Calculated properties

double perovskite TiCoLa2O6 by r2SCAN+U and HSE06 => ε_∞ 4.88, ionic permittivity 25.3, index of refraction (n) 2.21, birefringence 0.022, normal-incidence reflectance below the band gap 0.142, electronic contribution to the polarizability 16.7 Å³ per formula unit
La2ZnNiO6 (R-3) by HSE06 => ε_∞ 6.53, index of refraction (n) 2.56, birefringence 0.028, normal-incidence reflectance below the band gap 0.192, electronic contribution to the polarizability 17.8 Å³ per formula unit
HoWO4Cl (C2/m) by r²SCAN => ε_∞ 3.38, ionic permittivity 5.21, index of refraction (n) 1.84, birefringence 0.095, normal-incidence reflectance below the band gap 0.087, electronic contribution to the polarizability 12.7 Å³ per formula unit
orthorhombic ZnNa2Br4 (Pnma) by HSE06 => ε_∞ 2.82, index of refraction (n) 1.68, birefringence 0.034, normal-incidence reflectance below the band gap 0.064, electronic contribution to the polarizability 18.1 Å³ per formula unit
monoclinic Ca6ON2F3 (C2/m) by HSE06 => ε_∞ 4.49, index of refraction (n) 2.12, birefringence 0.317, normal-incidence reflectance below the band gap 0.129, electronic contribution to the polarizability 24.2 Å³ per formula unit
hexagonal perovskite Ru2DyBa3O9 by r2SCAN and HSE06 => ε_∞ 5.59, ionic permittivity 18.7, index of refraction (n) 2.36, birefringence 0.504, normal-incidence reflectance below the band gap 0.164, electronic contribution to the polarizability 31.6 Å³ per formula unit
hexagonal chromium(III) nitride (P63/mmc) by r2SCAN and PBEsol+U => ε_∞ 16.3, ionic permittivity 14.2, index of refraction (n) 4.03, birefringence 0.967, normal-incidence reflectance below the band gap 0.363, electronic contribution to the polarizability 3.53 Å³ per formula unit [experimental value: CrN (Fm-3m): electronic permittivity 15 (film, 300 K, far-infrared ellipsometry), refractive index 2.466 (film, at 564 nm)]
rhombohedral AlSiTe (R-3m) by r2SCAN and r2SCAN+rVV10 => ε_∞ 8.20, ionic permittivity 1.16, index of refraction (n) 2.86, birefringence 0.390, normal-incidence reflectance below the band gap 0.233, electronic contribution to the polarizability 13.7 Å³ per formula unit
tetragonal TaNiO4 (I41md) by HSE06 => ε_∞ 7.04, index of refraction (n) 2.65, birefringence 0.580, normal-incidence reflectance below the band gap 0.205, electronic contribution to the polarizability 10.3 Å³ per formula unit
K3Nd(PO4)2 (P21/m) by r²SCAN (remark: has imaginary modes) => ε_∞ 2.72, index of refraction (n) 1.65, birefringence 0.044, normal-incidence reflectance below the band gap 0.060, electronic contribution to the polarizability 17.5 Å³ per formula unit, ω_LO,max 1124 cm^-1
trigonal Ti2HfSr3O9 (P-3m1) by HSE06 => ε_∞ 4.60, index of refraction (n) 2.14, birefringence 0.003, normal-incidence reflectance below the band gap 0.132, electronic contribution to the polarizability 24.6 Å³ per formula unit
cubic potassium hafnium fluoride (Fm-3m) by r²SCAN (remark: has imaginary modes) => ε_∞ 1.98, index of refraction (n) 1.41, birefringence 0.000, normal-incidence reflectance below the band gap 0.028, electronic contribution to the polarizability 9.01 Å³ per formula unit, ω_LO,max 562 cm^-1 [experimental value: K2HfF6 (monoclinic, C2/c): refractive index 1.449 (single crystal, least principal value)]
rhombohedral Ca3SeO6 (R-3) by HSE06 => ε_∞ 3.18, index of refraction (n) 1.78, birefringence 0.026, normal-incidence reflectance below the band gap 0.079, electronic contribution to the polarizability 13.2 Å³ per formula unit
tetragonal Zn2CdMg2Te5 (I-4m2) by HSE06 => ε_∞ 6.21, index of refraction (n) 2.49, birefringence 0.028, normal-incidence reflectance below the band gap 0.183, electronic contribution to the polarizability 47.7 Å³ per formula unit
orthorhombic calcium dichloride (Pnnm) by HSE06 => ε_∞ 2.65, index of refraction (n) 1.63, birefringence 0.022, normal-incidence reflectance below the band gap 0.057, electronic contribution to the polarizability 6.94 Å³ per formula unit [experimental value: refractive index 1.52 (at 589 nm, 298 K)]
tetragonal CuRbO (I4/mmm) by r²SCAN => ε_∞ 3.59, ionic permittivity 2.90, index of refraction (n) 1.90, birefringence 0.187, normal-incidence reflectance below the band gap 0.096, electronic contribution to the polarizability 7.24 Å³ per formula unit
Cs3As2Cl9 (P-3m1) by r2SCAN and r2SCAN+rVV10 => ε_∞ 3.70, ionic permittivity 9.11, index of refraction (n) 1.92, birefringence 0.019, normal-incidence reflectance below the band gap 0.100, electronic contribution to the polarizability 46.6 Å³ per formula unit
trigonal Mg2Ag3SbO6 (P3112) by HSE06 => ε_∞ 4.51, index of refraction (n) 2.12, birefringence 0.040, normal-incidence reflectance below the band gap 0.130, electronic contribution to the polarizability 20.0 Å³ per formula unit
orthorhombic PtCaP2O7 (Imma) by r²SCAN => ε_∞ 3.55, ionic permittivity 5.80, index of refraction (n) 1.89, birefringence 0.282, normal-incidence reflectance below the band gap 0.094, electronic contribution to the polarizability 15.3 Å³ per formula unit
hexagonal potassium metaplumbate (P63/mcm) by HSE06 => ε_∞ 3.81, index of refraction (n) 1.95, birefringence 0.223, normal-incidence reflectance below the band gap 0.104, electronic contribution to the polarizability 11.2 Å³ per formula unit
cubic TiGeF6 (Fm-3m) by HSE06 => ε_∞ 2.59, index of refraction (n) 1.61, birefringence 0.000, normal-incidence reflectance below the band gap 0.055, electronic contribution to the polarizability 11.4 Å³ per formula unit
tetragonal Al3Ba5F19 (I4/m) by r²SCAN (remark: has imaginary modes) => ε_∞ 2.24, index of refraction (n) 1.50, birefringence 0.005, normal-incidence reflectance below the band gap 0.040, electronic contribution to the polarizability 27.8 Å³ per formula unit, ω_LO,max 701 cm^-1
cubic IrAsTe (P213) by r²SCAN => ε_∞ 17.1, ionic permittivity 4.58, index of refraction (n) 4.13, birefringence 0.000, normal-incidence reflectance below the band gap 0.372, electronic contribution to the polarizability 12.0 Å³ per formula unit
MgGaRhO4 (Imma) by r²SCAN => ε_∞ 4.91, ionic permittivity 4.42, index of refraction (n) 2.22, birefringence 0.102, normal-incidence reflectance below the band gap 0.143, electronic contribution to the polarizability 9.87 Å³ per formula unit